crystal  space group  case  method  remark  result  observed
Pb2SSe2Sn2Te  No. 123  -0.75% biaxial strain in the (100) plane  r2SCAN+rVV10  -  average volume per atom 28.3 Å³ per atom  -
GePd3Pt3Si2  No. 38  -1.2% biaxial strain in the (001) plane  PBEsol  -  DOS within ~0.2 eV of EF 0.200 states/eV per atom; energy relative to the unstrained structure 1.385 meV per atom; average in-plane normal stress (+ tensile, − compressive) -1.165 GPa  -
half-Heusler HfNiSn  No. 216  -4.5% uniaxial strain along [111]  PET-MAD-S 1.6 (machine-learned potential)  without LO-TO splitting  highest phonon wavenumber at q = 0 (without LO–TO splitting) 264 1/cm  -
Al4SSe3  No. 156  -  PBEsol+D3  -  electron band mass 0.57 m0  -
L12 HfRh3  -  -  PET-OMat-S (machine-learned potential)  -  ΔEf -0.75 eV/atom  -
Ga6N5P  No. 156  -  PBEsol  -  DOS within ~0.4 eV of EF 0.055 states/eV per atom  -
WSTe  Pm  -  HSE06+D3(BJ)  -  calculated energy gap 1.15 eV  -
GeS2  Pa-3  -  optB88-vdW  -  average volume per atom 19.0 Å³ per atom  GeS2 (I-42d): volume 22.88 Å³/atom (diffraction)
BaBiCrSe6Sr  No. 216  -  r²SCAN  -  total magnetic moment per atom 0.30 Bohr magnetons per atom  -
InN6Sc5  No. 10  -  HSE06  -  calculated energy gap 1.55 eV  -
MgZnO2  P3m1  -  LDA+U  -  relative energy E_rel (reference: P-4m2 structure) -14.44 meV per atom  -
B4VZr3  No. 6  -  PET-OMat-S (machine-learned potential)  without LO-TO splitting  highest phonon wavenumber at q = 0 (without LO–TO splitting) 752 1/cm  -
GaLiO2  No. 123  +0.8% uniaxial strain along [001]  LDA  -  mean transverse normal strain -0.183 %  -
MnSe  No. 26  -  LDA  -  total magnetic moment per atom 0.00 Bohr magnetons per atom  -
wurtzite SZn  -  -1% biaxial strain in the (0001) plane  PET-OMat-S (machine-learned potential)  -  average volume per atom 19.9 Å³ per atom  unstrained SZn (P63mc): volume 19.81 Å³/atom (diffraction)
Cl6CuK3Na  No. 166  -  r²SCAN  -  total magnetic moment per atom 0.09 Bohr magnetons per atom  -
CoO6Sr2Te  No. 87  -  r²SCAN  -  total magnetic moment per atom 0.30 Bohr magnetons per atom  -
C49 TiSi2  Cmcm  -0.75% biaxial strain in the (001) plane  PBE  doubtful: the average over energy may be far from the value at the Fermi level itself, and can even change the other way  DOS within ~0.2 eV of EF 0.258 states/eV per atom  -
CaHgOS  P63mc  -  r²SCAN  -  lowest optical phonon frequency at Γ (imaginary shown as negative) 10.24 1/cm  -
GeSi3  No. 10  -2.4% biaxial strain in the (100) plane  SevenNet-0 (machine-learned potential)  -  energy relative to the unstrained structure 12.43 meV per atom; average in-plane normal stress (+ tensile, − compressive) -3.993 GPa  -
AsBInN  No. 187  -  PET-OMat-S+D3(BJ) (machine-learned potential)  -  average volume per atom 18.5 Å³ per atom  -
Ba4KOSb3  No. 140  +2% uniaxial strain along [001]  PBE  doubtful  smallest first-neighbour distance of oxygen 2.580 angstrom; maximum first-shell O–neighbour separation r_max 2.580 angstrom  -
HfTaV2S8  P2/m  -  LDA  -  mean distance d_avg of the 6 nearest atoms from the Ta site 2.418 angstrom  -
Al2LaO6Sc  No. 44  -  MACE-MPA-0 (machine-learned potential)  without LO-TO splitting  highest phonon wavenumber at q = 0 (without LO–TO splitting) 726 1/cm  -